Crystal & Space group & System & Method & Remark & Result & lab value \\
\hline
BiS$_{2}$ & C2/m, monoclinic & - & mBEEF & - & calculated E$_{g}$ 1.62 eV & BiS2 (monoclinic high-pressure phase, C2/m): band gap = 1.1 eV (powder, UV-Vis-NIR spectroscopy) \\
In$_{3}$AlN$_{2}$As$_{2}$ & Cm, monoclinic & - & PBEsol & - & mean atomic volume 19.5 Å3/atom & - \\
CaMoO$_{4}$ & I4$_{1}$/a, tetragonal & at 16 gigapascals & DSH & - & calculated E$_{g}$ 5.87 eV & CaMoO4 (tetragonal scheelite, I41/a) at ambient pressure: band gap = 3.79 eV (powder, UV-vis diffuse reflectance) \\
Sc$_{3}$Pd$_{2}$Zn$_{3}$Ga & P-6, hexagonal & - & r2SCAN & - & heat of formation -0.68 eV atom⁻¹ & - \\
Fe & Fm-3m, cubic & uniaxially strained by +1% along [111] & PBEsol+SOC & doubtful & largest local magnetic moment (spin contribution) 0.431 μ_B & unstrained Fe (γ (fcc)): ordered moment = 0.7 μB (for Fe, precipitates in fcc copper, 1.5-4.6 K, neutron diffraction) \\
C6H12AgN2O8 & P-1 & at 8 GPa & rev-vdW-DF2 & doubtful: the average over energy may be far from the value at the Fermi level itself, and can even change the other way & electronic DOS in a window of about ±0.4 eV centered on the Fermi energy 0.097 states/eV per atom & - \\
La$_{2}$TiN$_{2}$Se$_{2}$ & I4/mmm, tetragonal & - & PET-OMat-S+D3(BJ) (machine-learned potential) & - & lowest zone-center optical phonon frequency (negative if imaginary) -147.5 cm-1 & - \\
IrNiAg$_{2}$Al$_{6}$ & Amm2, orthorhombic & - & r2SCAN & - & electronic DOS in a window of about ±0.2 eV centered on the Fermi energy 0.225 states/eV per atom & - \\